r²SCAN predicts that a neutral titanium vacancy in PdTiSi2 (space group Pmn21, #31) (vs. pure elements, 32 atoms/cell) (remark: doubtful: it includes the strain energy of another functional's geometry) has a formation energy of 1.7 eV. revPBE gives tantalum pentoxide(010) (space group Pmmn, #59) (19.5 Å slab) an electron affinity of 4.4 eV. In experiments on Ta2O5 (phase not stated), the electron affinity is 3.2 eV. GGA-PBEsol gives ZnCoTe2(11-20) (space group R3m, #160) (6.2 Å slab) a mean distance to the nearest neighbour of 2.473 Å, a distance between the film's outermost nuclei of 4.698 Å and a shortest distance between two atoms of 2.177 Å. LDA gives YLa(11-20) (space group P-6m2, #187) (7.1 Å slab) a mean distance to the nearest neighbour of 3.407 Å, a distance between the film's outermost nuclei of 5.425 Å and a shortest distance between two atoms of 3.390 Å. PBE+D3(BJ) gives the (010) surface of B5N2P3 (space group Imm2) (7.4 Å film) (remark: doubtful: it includes the strain energy of another functional's geometry) a surface energy of 2.1 J/m2. HSE06@PBE predicts that 3R-molybdenum diselenide has a calculated band gap of 1.3 eV. In the lab, MoSe2 (R3m) shows an optical gap of 1.54 eV (nanostructure, 1 layer, photoluminescence). GGA-PBE predicts that a neutral gallium vacancy in GaAlIn2O6 (space group R3, #146) (supercell size: 40 atoms) has a calculated widest gap near the Fermi level of 1.885 eV and a calculated gap between filled and empty levels of 0.000 eV. LDA gives a (001) film of Fe (about 10 Å thick, with Ru for the outermost Fe) a magnetic moment of 1.8 μB/atom. GGA-PBE gives InTi2C MAX phase(11-20) (4.7 Å slab) (remark: doubtful: it includes the strain energy of another functional's geometry) a surface energy of 2.2 J/m2. revPBE+D3(BJ) gives a neutral nitrogen vacancy (site 1 of 4) in ordered In0.25Al0.75N (space group P3m1, #156) (vs. pure elements, 32 atoms/cell) (remark: doubtful: it includes the strain energy of another functional's geometry) a formation energy of 5.5 eV. GGA-PBE gives aluminum substituting for germanium (next to 3 Pd and 6 Ti) in PdTiGe (space group P31m, #157) (substituted fraction x = 1/9) a lattice constant a of 6.669 Å, a lattice constant c of 3.716 Å, a mean distance from the doped site to its 9 nearest neighbours of 2.666 Å and a change in volume per atom of 0.205 %. GGA-PBE gives ordered Si0.5Ge2.5C2 (space group Cm, #8) a calculated band gap of 0.0 eV.